Computed values

Calculations on Cu12Sn2SiGe (Fmm2) (-3% biaxial strain in the (010) plane) with DFT-PBE yield a density of states within about 0.4 eV of the Fermi energy of 0.255 states/eV per atom and a mean biaxial stress (tension positive) of -3.904 GPa.
Experiment gives SiC (P63mc) a volume of 10.34 Å³/atom (diffraction). Calculations on wurtzite SiC (initial structure: wurtzite) with DFT (LDA) yield a V/N of 10 Å³ per atom.